Calculated properties

According to PET-OMat-S (machine-learned potential), MoMgN2 in No. 194 has an average volume per atom of 9.8 Å³ per atom. Experiment gives it a volume of 9.68 Å³/atom (298 K, diffraction).
At the TM level, In4PTe3 in Pm-3m shows an average volume per atom of 26.9 Å³ per atom.
According to HSE06 hybrid DFT, In4Ag2Y in No. 123 has an average volume per atom of 23.5 Å³ per atom.
At the SevenNet-l3i5 (machine-learned potential) level, ZnPb4S4Se in No. 160 shows an average volume per atom of 26.2 Å³ per atom.
According to DFT (PBEsol), TiZr2GeO8 in No. 21 has an average volume per atom of 12.6 Å³ per atom.
At the r2SCAN meta-GGA level, cesium hexafluoroscandate in No. 87 shows an average volume per atom of 21.9 Å³ per atom.
At the r²SCAN+rVV10 level, ZnHfMg in No. 107 shows an average volume per atom of 18.7 Å³ per atom.
At the HSE12s level, Ag3Hg2 in No. 12 shows an average volume per atom of 19.5 Å³ per atom.